Computed values

crystal  space group  observed  method  remark  formation energy [eV/atom]
LiNbO3-type MgTiO3  #161  MgTiO3 (R-3): formation enthalpy = -1570 kJ/mol (298 K, Kubaschewski's thermochemical tables)  SCAN  -  -3.32
Si3Ni2  #139  -  RPA@r²SCAN  -  -0.01
Cu3SbS4  #215  Cu3SbS4 (I-42m): formation enthalpy = -200 kJ/mol, or -0.259 eV/atom (298 K, EMF)  DFT (r2SCAN)  -  -0.32
W2NiAl3  #166  -  DFT (PBEsol)  -  -0.26
ScGa2AlN4  #10  -  AM05  doubtful: it includes the strain energy of another functional's geometry  -0.97
InBiS4  #13  -  hybrid DFT (HSE06)  -  -0.22
ZrPdP  #189  -  DFT (r2SCAN)  -  -1.15
KCsMg2As2  P4mm  -  DFT (LDA)  -  -0.73
Ti2Ru3P2  #160  -  PET-OMat-S (machine-learned potential)  -  -0.66
Ba2TiSnSe6  #225  -  DFT (r2SCAN)  -  -1.31
Cs2MnCl5Br  #107  -  optB88-vdW  doubtful: it includes the strain energy of another functional's geometry  -1.70
LiNbOsGe  #216  -  DFT (r2SCAN)  -  -0.43
AgV4GaC2  #187  -  N12  -  -0.44
Cr7Al2  P-3m1  -  DFT (PBEsol)  -  -0.02
Ta2Ti3C2N3  #187  -  hybrid DFT (HSE06)  -  -0.97
Ba3Fe2PbO9  P-3m1  -  hybrid DFT (HSE06)  not the ground state  -1.86